niobium pentoxide (I4/mmm, no. 139)
functional: PBEsol
average volume per atom: 19 Å^3/atom
experiment: Nb2O5 (C2/c): volume = 11.91 Å³/atom (diffraction)

Rb₂CsScF₆ (I4/m), -2.4% biaxial strain in the (110) plane
functional: PET-MAD-S 1.6+D3(BJ) (machine-learned potential)
ΔE vs. the undeformed cell: 5.679 meV per atom
direction-averaged in-plane stress σ$_{ip}$ (positive for tension): -1.899 GPa